DFT results

vdW-DF-cx run on Na₂InBr₃ (space group #71) finished: volume per atom = 29.8 Å³/atom
r2SCAN run on Ti₂InN MAX phase finished: volume per atom = 14.4 Å³/atom
PBE run on In₆Te₂Se₇ (space group #157) finished: volume per atom = 31.9 Å³/atom
r2SCAN run on CsCl-type HfRh finished: volume per atom = 17.1 Å³/atom [measured: volume = 16.80 Å³/atom (diffraction)]
r2SCAN run on CuAl(SO₄)₂ (space group #12) finished: volume per atom = 12.5 Å³/atom
r2SCAN+rVV10 run on KH₃TeO₄ (space group #33) finished: volume per atom = 13.3 Å³/atom
PBEsol run on Y₂PdPt (space group #225) finished: volume per atom = 20.6 Å³/atom
r2SCAN+rVV10 run on K₃Nb₂Cl₁₅ (space group #5) finished: volume per atom = 28.4 Å³/atom
r2SCAN+rVV10 run on KNa₂BP₂ (space group #58) finished: volume per atom = 25.1 Å³/atom
r2SCAN+rVV10 run on Li₂VO₂N (space group #36) finished: volume per atom = 10.6 Å³/atom
r2SCAN run on RuSb (space group P213) finished: volume per atom = 18.7 Å³/atom [measured: RuSb (Pnma): volume = 18.15 Å³/atom (diffraction)]
r2SCAN+D4 run on Cu2IBr (space group Pnma) finished: volume per atom = 24.4 Å³/atom